DFT (r2SCAN) predicts that Li4CrMn2P3 (#12) has a formation enthalpy of -0.67 eV per atom. r2SCAN+D4 gives AsCl6 (#12) a formation enthalpy of -0.53 eV per atom. r2SCAN+rVV10 gives Na5AgBi2 (#59) a formation enthalpy of -0.38 eV per atom. DFT (r2SCAN) predicts that Li5PtO6 (C2/m) has a formation enthalpy of -1.48 eV per atom. DFT (r2SCAN) predicts that KRh2SbTe3 (Pm) has a formation enthalpy of -0.50 eV per atom. DFT (r2SCAN) predicts that Eu3Lu3O2N4 (#123) has a formation enthalpy of -2.21 eV per atom. DFT (PBE) gives BiRhS (#198) a formation enthalpy of -0.40 eV per atom. DFT (r2SCAN) predicts that Lu12Pd7 (#204) has a formation enthalpy of -0.62 eV per atom. DFT (r2SCAN) gives RbLiCd3S4 (#8) a formation enthalpy of -1.04 eV per atom. DFT (r2SCAN) predicts that Ru2VGa (Fm-3m) has a formation enthalpy of -0.55 eV per atom. HSEsol predicts that LuCu2ScS4 (#10) has a formation enthalpy of -1.56 eV per atom. r2SCAN+rVV10 predicts that Rb2Pb2O3 (#199) has a formation enthalpy of -1.43 eV per atom. r2SCAN+U predicts that CrMoO4 (#6) has a formation enthalpy of -2.10 eV per atom. DFT (PBE) predicts that Sc3SnB (Pm-3m) has a formation enthalpy of -0.61 eV per atom. DFT (PBE) gives Be4Ti3O8 (#12) a formation enthalpy of -2.66 eV per atom. DFT (PBE) gives B1 lead selenide a formation enthalpy of -0.56 eV per atom. As measured, it has a formation enthalpy of -0.51 eV/atom (298.15 K, mean of electrochemical cell and calorimetry values). DFT (r2SCAN) predicts that titanium monosulfide (TiS) (#187) has a formation enthalpy of -1.65 eV per atom. Experiment gives TiS (P63/mmc) a formation enthalpy of -269.8 kJ/mol (thermochemical tables of Kubaschewski et al.). r2SCAN+U predicts that Li6Mn5O12 (#12) has a formation enthalpy of -2.08 eV per atom. DFT (r2SCAN) gives Sr2ZnPN (P63/mmc) a formation enthalpy of -0.86 eV per atom. DFT (r2SCAN) gives PdPb7Bi2 (I4/m) a formation enthalpy of -0.06 eV per atom. DFT (r2SCAN) predicts that KHfIO6 (#129) has a formation enthalpy of -1.74 eV per atom. r2SCAN0 gives KBF4 (Cmcm) a formation enthalpy of -3.33 eV per atom. Experiment gives KBF4 (Pnma) a formation enthalpy of -1882 kJ/mol (298.15 K, National Bureau of Standards critical evaluation of thermochemical measurements). r2SCAN+U predicts that KMn(CO3)F (#188) has a formation enthalpy of -2.19 eV per atom. r2SCAN+U gives NaPdCrF6 (#146) a formation enthalpy of -2.48 eV per atom. DFT (r2SCAN) gives La2FeReN5 (P4/mmm) a formation enthalpy of -0.92 eV per atom. DFT (r2SCAN) gives MgAu2IrO4 (#10) a formation enthalpy of -1.08 eV per atom. r2SCAN+rVV10 gives MnFeRhCl6 (#18) a formation enthalpy of -1.14 eV per atom. DFT (PBE) predicts that Zr4Ru4Ir3As6 (I4/mmm) has a formation enthalpy of -0.63 eV per atom. DFT (r2SCAN) gives CoNi2Sn4 (#12) a formation enthalpy of -0.07 eV per atom. DFT (r2SCAN) predicts that body-centered cubic sodium has a formation enthalpy of 0.00 eV per atom. LAK predicts that AlSiP (#62) has a formation enthalpy of -0.39 eV per atom. hybrid DFT (HSE06) predicts that MgZn3Se4 (#215) has a formation enthalpy of -1.00 eV per atom.